DFT results

B20 MnSi (P213), +2.25% biaxial strain in the (001) plane, other dimensions held by optB86b-vdW → average DOS within approximately ±0.2 eV of the Fermi level 0.727 states/eV per atom, spin polarization around the Fermi energy -45.62 %, maximum spin magnetic moment on a single atom 1.065 μ_B; vs observed: unstrained MnSi (cubic B20, P213): ordered moment = 0.4 μB (for Mn, 0 K)
Cd3HgSe4 (R3m) by SevenNet-0 (machine-learned potential) → E_f -0.52 eV atom⁻¹
InGa3P4 (R3m) by HSE06 hybrid DFT → calculated band gap E_g 1.93 eV
CTi2 (P-3m1, trigonal) by GFN1-xTB (tight binding) → cell volume per atom 12.7 A^3/atom
Ni2AuIn (P4/mmm, tetragonal) by LAK (remark: doubtful: it includes the strain energy of another functional's geometry) → E_f 0.01 eV atom⁻¹
Cs3AuBr2 (I4/mmm, tetragonal), lattice fixed to that of Cs3AuI2 by DFT (PBEsol) → lowest zone-center optical phonon frequency (negative if imaginary) 20.36 cm-1, mean electronic dielectric constant ε_∞ 2.783, mean long-wavelength refractive index 1.668, birefringence n_∥ − n_⊥ relative to the optic axis -0.016
Hf2CO (P4/mmm, tetragonal) by RPA@PBEsol (remark: doubtful: it includes the strain energy of another functional's geometry) → E_f -1.70 eV atom⁻¹
CoSn2 (I4/mcm) by PBEsol+DMFT → maximum dynamically screened moment of a d shell in the paramagnetic state 0.172 μ_B, largest equal-time local magnetic moment of any d shell 1.393 μ_B, effective mass enhancement 1.359
HfTaS3Se (P3m1, trigonal) by rVV10 (remark: without LO-TO splitting) → highest-frequency Γ mode without LO–TO splitting 336 cm-1
MgHfRuRh (F-43m) by HSE06 hybrid DFT → incompressibility 172 GPa
SrMo2O4 (I41/amd, tetragonal) by DFT (PBEsol) → incompressibility 146 GPa
AlP (P42/mnm, tetragonal) by HSE06 hybrid DFT → calculated band gap E_g 2.52 eV; vs observed: AlP (F-43m): band gap = 2.52 eV (0 K, indirect)
GaAl5P5As (Cm, monoclinic) by optB88-vdW → calculated band gap E_g 1.72 eV
Nb5Al3 (Cmmm), on the lattice of Nb5In3 by HSE06 hybrid DFT (remark: without LO-TO splitting) → highest-frequency Γ mode without LO–TO splitting 272 cm-1
BeAl2SiN4 (I-42m, tetragonal) by DFT (PBEsol) → G_H 136.7 GPa, VRH Young's modulus 337.3 GPa, elastic constant C11 312.0 GPa, elastic constant C12 154.0 GPa, elastic constant C13 158.1 GPa
PtPbF6 (R-3, rhombohedral) by optB88-vdW → conduction-band effective mass 1.32 mₑ
GaNbO4 (F-43m, cubic) by HSE06 hybrid DFT → E_f -2.45 eV atom⁻¹
orthorhombic NiGe (Pnma, orthorhombic), +2% strain along the [001] axis, no transverse cell relaxation by r2SCAN meta-GGA → average nearest-neighbour interatomic distance 2.337 Å, min. Ni–1NN distance 2.337 Å, maximum distance from Ni to its first-shell neighbors 2.896 Å
Sc2HfNbGe2 (P-4m2, tetragonal) by DFT (PBEsol) (remark: without LO-TO splitting) → highest-frequency Γ mode without LO–TO splitting 249 cm-1
Mg2CdZnO4 (P-42m, tetragonal) by r2SCAN meta-GGA → directionally averaged hole effective mass (harmonic mean) 0.878 mₑ
ordered Zn0.5Hg0.5Te (P-4m2, tetragonal) by SOGGA11-X → calculated direct gap E_g,dir 2.621 eV
SnSe2 (R-3m) by RPA@r2SCAN → total energy relative to the octahedrally coordinated 1T polytype 3.78 meV per atom
Mg2PbSnTe4 (Pmm2, orthorhombic) by DFT (PBEsol) (remark: without LO-TO splitting) → highest-frequency Γ mode without LO–TO splitting 195 cm-1
La2S2Se (Immm, orthorhombic) by r2SCAN meta-GGA → E_f -2.42 eV atom⁻¹